First-principles data

Q: What does DFT-PBEsol give for PbTi₂C (#194)?
A: The V/N is 15.2 Å³/atom.

Q: What does SevenNet-l3i5 (machine-learned potential) give for zinc-blende CdS (#216) (at a pressure of 2 GPa)?
A: The V/N is 25.3 Å³/atom.
Experimentally, CdS (F-43m) at ambient pressure has a volume of 24.81 Å³/atom (diffraction).